Computed values

* WGa$_{3}$Sc$_{3}$O$_{12}$ (space group R3, No. 146): PET-MAD-S 1.6+D3(BJ) (machine-learned potential) V/N 11 Å³ per atom
* EuIn2As2 (space group P63/mmc), +2% uniaxial strain along [1-100]: MACE-MPA-0 (machine-learned potential) V/N 29 Å³ per atom; vs lab value: unstrained EuIn2As2 (P63/mmc): volume = 27.42 Å³/atom (90 K, diffraction)